First-principles data

compound  symmetry  system  method  volume [Å³/atom]  experiment
AlCu<sub>6</sub>Mg  P-6m2  -  rMS-RPBEl  12.6  -
Co<sub>5</sub>Ti<sub>4</sub>W  P4/mmm  -  SevenNet-0 (machine-learned potential)  13.1  -
AuCl<sub>3</sub>CsK<sub>3</sub>  Pm-3m  +3% (111) biaxial strain  r²SCAN  37.2  -
Ga<sub>3</sub>Pt<sub>2</sub>Y  P6/mmm  -  r²SCAN  17.4  -
B3N2As  I-4m2  +2.25% uniaxial strain along [110]  PET-MAD-S 1.6 (machine-learned potential)  8.2  -
HfInMgPd  F-43m  -  r²SCAN  19.0  -
Ag<sub>2</sub>SeTeTl<sub>2</sub>  P-6m2  -  r²SCAN  28.4  -
Cl<sub>4</sub>KNaTl<sub>2</sub>  P2/m  -  MACE-MPA-0 (machine-learned potential)  31.7  -
O<sub>5</sub>Pd<sub>3</sub>Sr<sub>2</sub>  Cmmm  -  HSE  14.3  -
Ir<sub>2</sub>MoTi<sub>3</sub>  Cmmm  -  HISS  14.7  -
Ni<sub>2</sub>RhSc<sub>3</sub>  P4/mmm  -  HSE  16.0  -
L12 trinickel aluminide  -  +1% uniaxial strain parallel to [001]  vdW-DF2  12.1  -
CuPtSrZn  R3m  -  GGA-PBEsol  20.9  -
AlGaSc<sub>6</sub>Si<sub>4</sub>  C2/m  -0.8% (001) biaxial strain  HSE  18.4  -
Cd<sub>2</sub>Mg<sub>3</sub>O<sub>6</sub>Zn  Amm2  -  r2SCAN+rVV10  12.4  -
AgInSeTe  Cc  -  r²SCAN  31.0  -
AuCu<sub>2</sub>Zn  P4/mmm  -  r2SCAN+SOC  13.5  -
Cd<sub>4</sub>Mg<sub>2</sub>S<sub>5</sub>Se  Pmm2  -  Hartree-Fock  21.5  -
HfO<sub>3</sub>Zn  Pnma  -  GGA-PBEsol  11.2  -
AgSSb  Pmn2<sub>1</sub>  -  r²SCAN  23.4  -
MoZn<sub>3</sub>  Pm-3m  -  AM05  13.8  -
CsCuSe  Cmcm  -1.2% uniaxial strain parallel to [100]  GGA-PBEsol  35.0  -
CdPb<sub>2</sub>Se<sub>6</sub>Sn<sub>3</sub>  C2/m  -  BLYP  31.4  -
alpha-divanadium pentoxide  -  -  r2SCAN+D3(BJ)-ATM  12.5  volume 12.65 Å³/atom (diffraction)
KBr  Cmcm  -  PET-OMAD-S+D3(BJ) (machine-learned potential)  41.1  KBr (Fm-3m): volume 35.69 Å³/atom (diffraction)
Ag<sub>2</sub>LiS<sub>4</sub>Sb  I-4  -  DFT-LDA  21.8  -
baddeleyite-type hafnium(IV) oxide  -  -  HSE  11.4  volume 11.53 Å³/atom (diffraction)
FeV<sub>2</sub>  P-3m1  -  r²SCAN  11.9  -
Mg2HgSeTe2  Cm  -  GGA-PBEsol  31.3  -
Be<sub>6</sub>OS<sub>5</sub>  P31m  -0.8% (0001) biaxial strain  mBEEF  12.7  -
TiVZn<sub>4</sub>  P4/mmm  -  r2SCAN+SOC  14.1  -
Ir<sub>2</sub>Pb<sub>3</sub>Sn  Pn-3m  -  HSE  23.3  -